Computed values

NaNbO3 (P4mm) by r2SCAN+U → net magnetization 0.0 Bohr magnetons per atom
SiP2O7 (P63/m) by DFT (r2SCAN) → average volume per atom 12 A^3/atom [measured: SiP2O7 (P21/c): volume = 11.01 Å³/atom (diffraction)]
Cu4Sc2S5 (Cmc21) by DFT (r2SCAN) → ρ_calc 4.48 g/cm^3, cohesive energy 4.62 eV per atom
KBaCoF6 (F-43m) by r2SCAN+U → ρ_calc 4.50 g/cm^3, energy relative to competing phases -10 meV/atom
Y2TcOs3 (P63/mmc) by DFT (r2SCAN) → shear modulus G 35 GPa, Young's modulus 101 GPa
tantalum diphosphide (Cmc21) by DFT (r2SCAN) → ρ_calc 8.38 g/cm^3, energy relative to competing phases 96 meV/atom, cohesive energy 5.57 eV per atom, total DOS at the Fermi energy 0.53 per eV per atom [measured: TaP2 (NbAs2 type, C2/m): density = 8.41 g/cm³]
CaTaF7 (Imma) by hybrid DFT (HSE06) → formation energy per atom -3.6 eV per atom
MnRh (Pnma) by DFT (r2SCAN) → average volume per atom 14 A^3/atom [measured: MnRh (Pm-3m): volume = 14.20 Å³/atom (diffraction)]
Ac2NiCoO6 (P21/c) by r2SCAN+U → ρ_calc 9.07 g/cm^3
ZIS (C2/m) by DFT (PBE) → net magnetization 0.0 Bohr magnetons per atom
Li3Mn2SnAs (P4mm) by DFT (r2SCAN) → average volume per atom 18 A^3/atom
FeHf4I4 (Ibam) by r2SCAN+rVV10 → ρ_calc 7.92 g/cm^3, cohesive energy 4.69 eV per atom, total DOS at the Fermi energy 0.508 per eV per atom